Computed values

Compound, Symmetry, Method, Volume per atom [Å^3/atom], experiment
CsLi4GaO4, No. 5, DFT (r2SCAN), 12, -
ordered Zr0.5Ti0.5C, No. 166, DFT (r2SCAN), 12, -
disodium selenate, No. 70, DFT (r2SCAN), 14, volume 13.94 Å³/atom (diffraction)
LaCoSi2, No. 63, DFT (r2SCAN), 18, -